Within WC, PdV₆Sb (Pm3̄, #200) (remark: doubtful: it includes the strain energy of another functional's geometry) is found to have an energy of formation of -0.11 eV/atom.

IrKSe₂ (R3̄m, #166) was studied in r2SCAN meta-GGA, where its lowest optical phonon at the zone centre (negative if imaginary) equals 102.5 cm⁻¹.

Sr4GeSn (R-3m) was studied in DFT-LDA (remark: without LO-TO splitting), where its top optical phonon equals 130 cm-1.

FeLiF₆ (P312, #149) (with the lattice vectors of LiRuF₆) was studied in HSE06 hybrid DFT (remark: doubtful: two programs disagree under PBEsol), where its largest spin moment on one atom equals 2.613 μB.

AgCsO₂ (C2/c, #15) (with the lattice vectors of RbAgO₂) was studied in r2SCAN+D3(BJ), where its static permittivity equals 6.2.

ZnPbCdMgSe₄ (I4̄, #82) (+1% uniaxial strain parallel to [110]) was studied in DFT (PBEsol), where its static permittivity equals 11.2.

Within HSE06 hybrid DFT, NiAgScMg (F4̄3m, #216) is found to have a theoretical band gap of 0.00 eV.

Within DFT (PBEsol), WPbO₃ (Pm3̄m, #221) is found to have a bulk modulus of 220 GPa.

Al₃GaIn₂P₆ (P31m, #157) was studied in GW (G₀W₀@PBEsol), where its theoretical smallest direct gap equals 2.366 eV.

When CuScBaS3 (Cmcm) is measured, the band gap is 2.06 eV (powder, diffuse reflection spectroscopy). Within TASK, CuScBaS₃ (Cmcm, #63) is found to have a theoretical smallest direct gap of 1.669 eV.

InGaPSb (Pmm2) was studied in HISS, where its theoretical smallest direct gap equals 0.955 eV.

Within PET-OMat-S (machine-learned potential), AlInCa (P6̄2m, #189) is found to have a shear modulus (Hill average) of 20.62 GPa, a Young's modulus (Hill average) of 53.14 GPa, an elastic constant C11 of 69.26 GPa, an elastic constant C12 of 21.17 GPa, an elastic constant C13 of 36.76 GPa and an elastic constant C33 of 49.36 GPa.

BiAu₂In (Pm, #6) (at 2 gigapascals) was studied in DFT-LDA, where its density of states within about 0.2 eV of the Fermi level equals 0.388 states/eV per atom and its mean Fermi velocity equals 9.496 10⁵ m/s.

Experiment gives unstrained Co2TiGe (L2_1, Fm-3m) a saturation moment per atom of 0.485 μB. Within vdW-DF-cx, L21 Co₂TiGe (+2% isotropic strain within the (110) plane) is found to have a net moment of 0.43 μB/atom.

Al₂InYN₄ (I4̄, #82) (+3% isotropic strain within the (001) plane) was studied in B3PW91, where its theoretical band gap equals 3.19 eV.

As measured, Mo (Im-3m) has a = 3.14 Å and a density of 10.28 g/cm³ (bcc, 293 K). Within r2SCAN meta-GGA, bcc molybdenum is found to have a lattice constant a of 3.155 Å, a density of 10.14 g/cm³, a mean distance to the nearest neighbour of 2.732 Å and a mean distance from Mo to its 8 nearest neighbours of 2.732 Å.

MgNiCoMn (F4̄3m, #216) was studied in r2SCAN+rVV10, where its density of states within about 0.2 eV of the Fermi level equals 0.739 states/eV per atom, its mean Fermi velocity equals 2.470 10⁵ m/s, its spin polarisation near the Fermi level equals -30.12 % and its largest spin moment on one atom equals 3.401 μB.

Within r2SCAN meta-GGA, CuGeBi (P3m1, #156) is found to have a bulk modulus of 39 GPa.

Within optB86b-vdW, Si5GeSn4 (R3m) (at 1 GPa) is found to have a density of states within about 0.2 eV of the Fermi level of 0.028 states/eV per atom.

Within DFT (PBEsol), Pd₂BaP₂ (I4/mmm, #139) is found to have a bulk modulus of 69 GPa.

trigonal silver(I) dicyanamide was studied in LC-ωPBE+SOC, where its theoretical smallest direct gap equals 9.689 eV.

Within PET-OMat-S (machine-learned potential), TaRh (P21/m) is found to have a volume of 16.1 Å³/atom.

Al₂In (R3̄m, #166) was studied in DFT-LDA, where its density of states within about 0.2 eV of the Fermi level equals 0.381 states/eV per atom.

Within DFT-LDA, TiTaSi₄ (C2/m, #12) (with the lattice vectors of ZrTiSi₄) is found to have a density of states within about 0.2 eV of the Fermi level of 0.431 states/eV per atom.